{"formula": "CoAl", "sg": "Pm-3m", "case": "on the lattice of RuAl", "experiment": "unstrained CoAl (Pm-3m): Debye temperature = 630 K (calorimetric, adiabatic low-temperature calorimetry)", "xc": "PBE", "θD from elastic constants [K]": 430.1}
{"formula": "löllingite-type ruthenium diarsenide", "xc": "r2SCAN", "θD from elastic constants [K]": 488.6}
{"formula": "trigonal Al3 As6 Ga2 In1", "sg": "P31m, #157", "xc": "r2SCAN+D3(BJ)", "θD from elastic constants [K]": 347.8}
{"formula": "orthorhombic Ge2 N2 O1", "sg": "Cmc21, #36", "case": "on the lattice of Ti2N2O", "xc": "PBEsol", "θD from elastic constants [K]": 524.1}
{"formula": "rhombohedral Bi2 O6 Pb1 Ti1", "sg": "R3, #146", "xc": "r2SCAN", "θD from elastic constants [K]": 163.0}
{"formula": "ω-titanium", "experiment": "Ti (α, P63/mmc): Debye temperature = 420 K (calorimetric)", "xc": "r2SCAN", "θD from elastic constants [K]": 502.3}
{"formula": "orthorhombic Hf3 N8 Pb3", "sg": "Imm2, #44", "case": "on the lattice of Zr3Hf3N8", "xc": "PBE", "θD from elastic constants [K]": 344.3}
{"formula": "rhombohedral Hg1 Mg1 S2", "sg": "R3m, #160", "xc": "PBEsol", "θD from elastic constants [K]": 210.2}
{"formula": "rhombohedral Ge2 Mg1 O6 Zn1", "sg": "R3, #146", "case": "on the lattice of MgZnSn2O6", "xc": "PBEsol", "θD from elastic constants [K]": 365.7}
{"formula": "wurtzite InP", "sg": "P63mc", "experiment": "InP (zincblende, F-43m): Debye temperature = 420 K (273 K, calorimetric)", "xc": "PBE", "θD from elastic constants [K]": 291.1}
{"formula": "monoclinic Al8 As5 P3", "sg": "P2, #3", "xc": "MACE-MPA-0+D3(BJ) (machine-learned potential)", "θD from elastic constants [K]": 407.6}
{"formula": "hexagonal close-packed osmium", "experiment": "Debye temperature = 500 K (low-temperature value)", "xc": "PBEsol", "θD from elastic constants [K]": 485.4}
{"formula": "VNbC2", "sg": "P4/mmm", "xc": "RPBE", "θD from elastic constants [K]": 820.6}
{"formula": "rhombohedral Cd1 Pb1 Se2", "sg": "R-3m, #166", "xc": "revPBE", "θD from elastic constants [K]": 190.2}
{"formula": "PbGe2Te3", "sg": "P-3m1", "xc": "PBEsol", "θD from elastic constants [K]": 249.0}
{"formula": "cubic Pt1 Si1 V1", "sg": "F-43m, #216", "xc": "PBEsol", "θD from elastic constants [K]": 309.7}